We ran PBEsol on calcium orthotellurate (space group R-3, no. 148) and found that its volume is 14.0 Å³ per atom.
When MgPH (space group Pnma) is calculated with HSE06, the volume is 18.1 Å³ per atom.
When HgTe (space group P3221) is calculated with r2SCAN+rVV10, the volume is 30.8 Å³ per atom. In the lab, HgTe (F-43m) shows a volume of 34.01 Å³/atom (diffraction).
When K3Cu2Au11 (space group P21/m, no. 11) is calculated with r2SCAN, the volume is 21.0 Å³ per atom.
We ran r2SCAN+rVV10 on LaTaC2 (space group R-3m, no. 166) and found that its volume is 14.5 Å³ per atom.
We ran r2SCAN+rVV10 on Co2Ni5Ga4Sb4 (space group C2/m, no. 12) and found that its volume is 15.4 Å³ per atom.
We ran PBE0 on Ba7Ca8Zn(O2)16 (space group P1, no. 1) and found that its volume is 14.6 Å³ per atom.
We ran r2SCAN on BaAgAl4Si2 (space group R-3m, no. 166) and found that its volume is 22.0 Å³ per atom.
We ran r2SCAN on TiV47Ga15BC16 (space group Pm, no. 6) and found that its volume is 11.9 Å³ per atom.
We ran r2SCAN+rVV10 on Hg5(SO4)S4 (space group I-4, no. 82) and found that its volume is 19.7 Å³ per atom.
We ran r2SCAN on Rb8WMo8Sb6TeO48 (space group C2) and found that its volume is 15.5 Å³ per atom.
When BaHf6N8 (space group Pmm2, no. 25) is calculated with r2SCAN+rVV10, the volume is 14.0 Å³ per atom.